Simulation summary

M-yttrium orthotantalate in C2/c, No. 15 was studied in hybrid DFT (HSE06), where its calculated lowest direct bandgap equals 5.912 eV. Measurements on YTaO4 (C2/c) find an optical gap of 5.0 eV (single crystal, absorption edge from Tauc plots of polarized transmittance).

Within DFT (LDA), the tetragonal intermetallic IrNi$_{3}$(110) surface in P4/mmm, No. 123 (slab thickness = 5.5 Å) (remark: doubtful: it includes the strain energy of another functional's geometry) is found to have a surface energy per unit area of 3.33 J/m^2.

the orthorhombic intermetallic RhPtPd$_{2}$Ga$_{2}$(110) surface in Pmc2$_{1}$, No. 26 (slab thickness = 10.8 Å) was studied in r2SCAN+SOC, where its DOS within ~0.2 eV of E$_{F}$ equals 0.517 states/eV per atom.

Within DFT (LDA), a chlorine atom occupying a phosphorus lattice site (next to 6 Cr and 3 Nb) in trigonal niobium chromium phosphide (NbCrP) in P31m, No. 157 (1 in every 9 substituted) (remark: doubtful: it includes the strain energy of another functional's geometry) is found to have a substitution energy E$_{sub}$ of 3.65 eV.

the tetragonal intermetallic MgScHf(100) surface in P4/nmm, No. 129 (slab thickness = 9.5 Å) was studied in BEEF-vdW (remark: doubtful: it includes the strain energy of another functional's geometry), where its surface energy per unit area equals 1.42 J/m^2.

The neutral palladium vacancy in tetragonal intermetallic Mg$_{5}$Pd in P4/mmm, No. 123 (simulation box of 24 atoms) was studied in r2SCAN+SOC, where its DOS within ~0.4 eV of E$_{F}$ equals 0.355 states/eV per atom.

Within optB88-vdW, a cadmium atom occupying a palladium lattice site (next to 10 Pd and 4 Te) in cubic palladium telluride (Pd$_{13}$Te$_{3}$) in Fd$\bar{3}$m, No. 227 (1 in every 26 substituted) is found to have a DOS within ~0.4 eV of E$_{F}$ of 0.607 states/eV per atom.

Within rMS-RPBEl, a barium atom occupying a strontium lattice site in cubic intermetallic Sr$_{2}$MgAg in Fm$\bar{3}$m, No. 225 (1 in every 16 substituted) is found to have a DOS within ~0.4 eV of E$_{F}$ of 0.832 states/eV per atom.

The (101) surface of Ti2TaMn3 in P4/mmm (11.3 Å film) was studied in AM05 (remark: doubtful), where its electron work function equals 3.25 eV.

An aluminum atom occupying a vanadium lattice site in palmierite-type strontium orthovanadate (1 in every 8 substituted) was studied in hybrid DFT (HSE06), where its calculated widest gap in the density of states around E$_{F}$ equals 3.377 eV, its calculated gap between the highest occupied and lowest unoccupied levels equals 1.530 eV, its total spin magnetic moment of the cell equals 2 Bohr magnetons and its largest atomic spin magnetic moment equals 0.540 Bohr magnetons. As measured, undoped Sr3V2O8 (rhombohedral, R-3m) has an optical gap of 3.85 eV (fundamental absorption boundary, optical absorption).

A sodium atom occupying a zinc lattice site in chalcopyrite zinc silicon diphosphide (1 in every 8 substituted) was studied in hybrid DFT (HSE06) (remark: doubtful: it includes the strain energy of another functional's geometry), where its substitution energy E$_{sub}$ equals 2.25 eV.

Within r2SCAN+rVV10, tetragonal hafnium chromium nitride (Hf$_{3}$Cr$_{2}$N$_{5}$) in I4/mmm, No. 139 is found to have a cell volume per atom of 10.8 Å³/atom.

Within DFT (r2SCAN), the orthorhombic Sc$_{5}$Sb$_{4}$Se(010) surface in Immm, No. 71 (slab thickness = 8.6 Å) (remark: doubtful) is found to have a DOS within ~0.2 eV of E$_{F}$ of 0.319 states/eV per atom.

The (11$\bar{2}$0) facet of rhombohedral lead cadmium tin sulfide (Pb$_{3}$CdSnS$_{5}$) in R3m, No. 160 (slab thickness = 6.1 Å) was studied in DFT (r2SCAN), where its nearest-neighbor distance averaged over all atoms equals 2.587 Å, its film thickness t from the outermost nuclear positions equals 4.217 Å and its separation of the closest pair of atoms equals 2.374 Å.

The neutral fluorine vacancy in monoclinic Rb$_{2}$OsF$_{2}$Cl$_{4}$ in C2/m, No. 12 (pure-element reservoirs, 36-atom supercell) was studied in DFT (PBEsol), where its energy of formation equals 4.55 eV.

Within DFT (PBEsol), orthorhombic intermetallic Au$_{2}$Al in Cmc2$_{1}$, No. 36 is found to have a cell volume per atom of 16.9 Å³/atom.

The (10$\bar{1}$0) facet of trigonal barium titanium vanadium oxide (BaTiV$_{2}$O$_{8}$) in P$\bar{3}$m1, No. 164 (slab thickness = 4.8 Å) was studied in hybrid DFT (HSE06), where its ionisation energy equals 4.54 eV.

Within DFT (r2SCAN), the (10-10) surface of Mg6La2Ge3 in P-62m (21.3 Å film) is found to have an electron work function of 3.74 eV.

Within DFT (PBEsol), Ti substituting for Ir in K2NaIrH6 in Fm-3m (1 in 4) is found to have a substitution energy E$_{sub}$ of 2.32 eV.

Within DFT (r2SCAN), tetragonal intermetallic Ti$_{2}$Ir$_{9}$Ni in P4/mmm, No. 123 is found to have a DOS within ~0.4 eV of E$_{F}$ of 0.897 states/eV per atom.

Within DFT (PBEsol), Hf substituting for Ti in TiV2N in P4/nmm (1 in 8) is found to have a substitution energy E$_{sub}$ of 0.35 eV.

A neutral Al vacancy (site 5 of 5) in InAl5N4P2 in Cm (36-atom cell, from the pure elements) was studied in DFT (PBEsol), where its energy of formation equals 2.55 eV.

Within DD-r2SCANH, the neutral oxygen vacancy (5-fold site) in cubic magnesium nickel oxide (Mg$_{6}$NiO$_{8}$) in Fm$\bar{3}$m, No. 225 (simulation box of 60 atoms) is found to have a calculated gap between the highest occupied and lowest unoccupied levels of 2.580 eV.

monoclinic Na$_{3}$Mn$_{2}$SbO$_{6}$ in C2/m, No. 12 was studied in HSEsol, where its calculated widest gap in the density of states around E$_{F}$ equals 2.646 eV, its calculated gap between the highest occupied and lowest unoccupied levels equals 2.646 eV and its largest atomic spin magnetic moment equals 4.429 Bohr magnetons.

Within DFT (LDA), a sheet of CoCl3 in R-3 (2 layers) is found to have an ionisation energy of 6.60 eV.

tetragonal zinc tin antimonide (ZnSnSb$_{2}$) in I$\bar{4}$2d, No. 122 was studied in WC, where its cell volume per atom equals 31.9 Å³/atom.

Within DFT (PBEsol), the β-RbCrCl$_{3}$(110) surface (slab thickness = 12.0 Å) (remark: not the ground state) is found to have an ionisation energy of 3.26 eV.

Within DFT (LDA), cubic intermetallic LaAuCu$_{4}$ in F$\bar{4}$3m, No. 216 is found to have a DOS within ~0.4 eV of E$_{F}$ of 0.467 states/eV per atom.

Within optB88-vdW, SnGeSc4Te8 in C222 is found to have a cell volume per atom of 30.8 Å³/atom.

Within r2SCAN+D3(BJ)+SOC, the tetragonal Cs$_{2}$SCl$_{4}$Br$_{2}$(101) surface in I4/mmm, No. 139 (slab thickness = 11.9 Å) is found to have an ionisation energy of 6.27 eV.

Within r2SCAN+D3(BJ), a sheet of monoclinic InSiS$_{3}$ in C2/m, No. 12 (1-layer) is found to have a nearest-neighbor distance averaged over all atoms of 2.214 Å, a thickness d from the bottommost to the topmost atom of 8.654 Å, a unit-cell edge length a of 3.518 Å and a lattice parameter b of 11.81 Å.

monoclinic dibarium titanate was studied in BEEF-vdW, where its calculated widest gap in the density of states around E$_{F}$ equals 4.435 eV and its calculated gap between the highest occupied and lowest unoccupied levels equals 4.435 eV.